Simulation summary

Mo3Co3Al2 (R32, rhombohedral) (at a pressure of 8 GPa) was studied in DFT (LDA), where its electronic DOS in a window of about ±0.2 eV centered on the Fermi energy equals 0.855 states/eV per atom.
YScCd (I4mm, tetragonal) was studied in DFT-PBEsol, where its bulk modulus K equals 56 GPa.
FrLiHgS2 (I-4m2, tetragonal) was studied in r2SCAN+D3(BJ), where its formation energy equals -1.1 eV per atom.
Within r2SCAN+D4, BaSrSbF (P4/nmm, tetragonal) is found to have a hole effective mass (harmonic mean over directions) of 0.809 m₀.
BaPbSe2 (R-3m, rhombohedral) was studied in DFT-PBEsol, where its theoretical min. direct gap equals 1.489 eV.
Within DFT-r2SCAN, InGa2P3 (Cmc21) (+2.4% biaxial strain in the (100) plane) is found to have a theoretical min. direct gap of 1.230 eV.
ordered Hf0.5Zr0.5O2 (I4_1/a, tetragonal) was studied in HSE06+BSE, where its n at 589 nm including e–h interaction equals 2.268.
In2SnTe (I-42d, tetragonal) was studied in DFT-PBEsol, where its formation energy equals -0.1 eV per atom.
Within DFT-HSE06, TaAu (P4/nmm) is found to have a lowest ω_opt(Γ) (< 0 if imaginary) of 50.62 cm-1.
Within PBEsol+D3(BJ), SrPb2Br5Cl (Cm) (on the lattice of CaPb2Br5Cl) is found to have a theoretical min. direct gap of 3.347 eV.
CeZrPd2Sb2 (C2/m, monoclinic) (+1.5% strain applied along the [11-20] axis) was studied in DFT-PBEsol, where its net magnetization equals 0.0 μB/atom.
Within DFT-r2SCAN, Ta8Hg (I4/mmm) (remark: without LO-TO splitting) is found to have a highest phonon wavenumber at q = 0 (without LO–TO splitting) of 184 cm-1.
Within DFT-PBEsol, Fr2Li3I2Br3 (C2/m, monoclinic) is found to have a formation energy of -1.6 eV per atom.
Y2LuAlO6 (R-3) (+1% biaxial strain in the (10-10) plane) was studied in DFT-HSE06, where its theoretical min. direct gap equals 5.872 eV.
Within PET-MAD-S 1.6 (machine-learned potential), AgBSe2 (C2/m, monoclinic) is found to have a volume per atom of 21 Å3/atom.
MgGa (P-6m2, hexagonal) was studied in SevenNet-l3i5 (machine-learned potential), where its volume per atom equals 20 Å3/atom. Experimentally, MgGa (I41/a) has a volume of 19.16 Å³/atom (diffraction).
Within DFT-HSE06, FrNiH (Cmcm, orthorhombic) (keeping the FrPdH lattice) (remark: doubtful) is found to have a theoretical E_gap of 0.6 eV.
BaSrZrPdO6 (F-43m, cubic) was studied in DFT (LDA) (remark: doubtful: the cell and its end members may not have kept one structure), where its Ba2ZrPdO6–Sr2ZrPdO6 mixing energy (Fm-3m endmembers as reference) equals 4.112 meV/atom.
Within PET-MAD-S 1.6 (machine-learned potential), Ca2Pt3Si (R-3m, rhombohedral) is found to have a bulk modulus K of 121 GPa.
Within r2SCAN+rVV10, YSc2Ni3 (P4/mmm, tetragonal) is found to have an electronic DOS in a window of about ±0.2 eV centered on the Fermi energy of 0.646 states/eV per atom.
Mg2Sn2PAs3 (C2) was studied in DFT-r2SCAN, where its volume per atom equals 27 Å3/atom.
CaAlF6 (Fm-3m, cubic) was studied in DFT-PBEsol, where its lowest ω_opt(Γ) (< 0 if imaginary) equals 47.11 cm-1.
AgInTe2 (C2/m, monoclinic) was studied in DFT-HSE06, where its theoretical E_gap equals 0.0 eV. As measured, AgInTe2 (chalcopyrite, I-42d) has a band gap of 0.97 eV (300 K).
Within DFT-HSE06, ordered Ga0.25Al0.75N (C2/m, monoclinic) ((001)-plane biaxial strain: -1.5%, cell clamped out of plane) is found to have a theoretical min. direct gap of 5.336 eV. In experiments on Ga0.25Al0.75N (alloy, wurtzite, P63mc), the band gap is 5.25 eV (film, 300 K, deep-UV photoluminescence).